DFT results

GeSb2Se4, sheet; r2SCAN+rVV10 (remark: doubtful); IP: 4.98 eV
L12 Pd₃Fe, -1.2% biaxial strain in the (001) plane; PW91; magnetic moment: 1.05 μB per atom [observed: unstrained Pd3Fe (Cu3Au type, Pm-3m): saturation moment per atom 1.09 μB (0 K, ordered state)]
Al3PAs2 (I-4m2), +3.6% uniaxial strain along [001], other dimensions held; GW (G0W0@PBE); calculated bandgap energy: 2.07 eV
epsilon-InSe (P6̄m2, no. 187); r2SCAN+D4; calculated direct band gap: 0.837 eV [observed: band gap 1.31 eV (4 K, near-band-edge photoluminescence peak)]